DFT results

C12H11HgI2N3O2 (P-1) | r²SCAN+rVV10 | calculated smallest valence-to-conduction band separation at the same k-point: 1.93 eV | calculated fundamental gap including spin–orbit effects: 1.84 eV
Cd₄O₅Sr (I4/m) | HSE | calculated smallest valence-to-conduction band separation at the same k-point: 2.27 eV | calculated fundamental gap including spin–orbit effects: 1.64 eV
Fr₂I₆LiMo (Fm-3m) | HSE | calculated smallest valence-to-conduction band separation at the same k-point: 2.43 eV
Ba2LaNpS6 (P21/c) | HSE | calculated smallest valence-to-conduction band separation at the same k-point: 1.84 eV
C8H4B2S6 (P21/c) | HSE | calculated smallest valence-to-conduction band separation at the same k-point: 3.05 eV | calculated fundamental gap including spin–orbit effects: 3.04 eV
CsRbTe₃Ti (C2/m) | r²SCAN+rVV10 | calculated smallest valence-to-conduction band separation at the same k-point: 0.87 eV | calculated fundamental gap including spin–orbit effects: 0.84 eV
GaS (P-6m2) | HSE | calculated smallest valence-to-conduction band separation at the same k-point: 2.73 eV | calculated fundamental gap including spin–orbit effects: 2.39 eV; vs measured: GaS (P63/mmc): smallest direct gap = 2.92 eV (modulated reflectance at room temperature); GaS (β): band gap = 2.5 eV (indirect)
As₂CuLaZn (P3m1) | HSE | calculated smallest valence-to-conduction band separation at the same k-point: 1.08 eV | calculated fundamental gap including spin–orbit effects: 0.41 eV